Calculated properties

We ran revPBE0 on BaRa2Ga3Si3H3 [R3, No. 146] and found that its theoretical smallest direct gap is 2.207 eV.
When C10H6O6 [C2/c, No. 15] is calculated with PET-OMAD-S+D3(BJ) (machine-learned potential), the lowest optical phonon at the zone centre (negative if imaginary) is 56.67 cm⁻¹.
We ran SevenNet-l3i5+D3(BJ) (machine-learned potential) on strontium aluminum niobate [P4/mmm, No. 123] (+2% uniaxial strain along [001]) and found that its volume is 12 Å³/atom.
When SrAg6As2 [P4/mmm, No. 123] is calculated with HSE, the theoretical band gap is 0.0 eV.
When copper aluminum disulfide [P6_3/mmc, No. 194] is calculated with HSE, the theoretical smallest direct gap is 2.730 eV. Measurements on CuAlS2 (I-42d) find a band gap of 3.58 eV (single crystal, A exciton series limit, low temperature, exciton reflectivity).
We ran r²SCAN+D4 on C3H5NO2 [P-1, No. 2] (remark: doubtful: it includes the strain energy of another functional's geometry) and found that its energy of formation is -0.5 eV/atom.
We ran rMS-RPBEl on V3WSi2C6 [P3m1, No. 156] (P3m1 order with 8% unlike pairs) (remark: doubtful: it includes the strain energy of another functional's geometry) and found that its energy of formation is 0.2 eV/atom.
We ran PET-MAD-S 1.6+D3(BJ) (machine-learned potential) on C16H6S6 [C2/c] (at 1 GPa) and found that its volume is 12 Å³/atom. When C16H6S6 (C2/c) at ambient pressure is measured, the volume is 12.73 Å³/atom (160 K, diffraction).
We ran TM on copper(II) sulfide [C2/m, No. 12] (remark: doubtful: it relaxed to a cell whose proportions differ from the given one's by over 8%) and found that its energy of formation is -0.1 eV/atom. When CuS (P63/mmc) is measured, the formation enthalpy is -53.1 kJ/mol (298 K).
We ran HSE03 on Hf3Zr2MnGaSb2 [Amm2] (spins alternating (001) planes) and found that its density of states within about 0.4 eV of the Fermi level is 0.402 states/eV per atom, its largest spin moment on one atom is 4.462 μB and its energy relative to the ferromagnetic start is -7.51 meV per Mn atom.
When MgCuSSe [R3m, No. 160] is calculated with SevenNet-0 (machine-learned potential), the lowest optical phonon at the zone centre (negative if imaginary) is 31.41 cm⁻¹.
We ran GGA-PBEsol on Tl4CdHgSi2Se8 [P-42m, No. 111] and found that its theoretical band gap is 0.6 eV.
When Li4Sr4Bi3Sb [I4mm, No. 107] (+0.75% uniaxial strain along [100]) is calculated with GGA-PBEsol, the hole mass (harmonic mean over directions) is 0.183 m_e, the energy relative to the unstrained cell is 0.291 meV/atom and the uniaxial stress, positive in tension is 0.439 GPa.
When TaMo3 [Fm-3m, No. 225] is calculated with PET-OMat-S (machine-learned potential), the longitudinal speed of sound in a polycrystal is 5.520 km/s, the transverse speed of sound in a polycrystal is 2.834 km/s and the elastic Debye temperature is 372.7 K.
When LiRuBi2O6 [R3, No. 146] is calculated with SevenNet-l3i5 (machine-learned potential) (remark: not the ground state), the energy of formation is -1.2 eV/atom.
When MnN2Se2 [P-3m1, No. 164] (-1.5% biaxial strain in the (0001) plane) is calculated with r²SCAN+rVV10, the net moment is 0.6 μB/atom.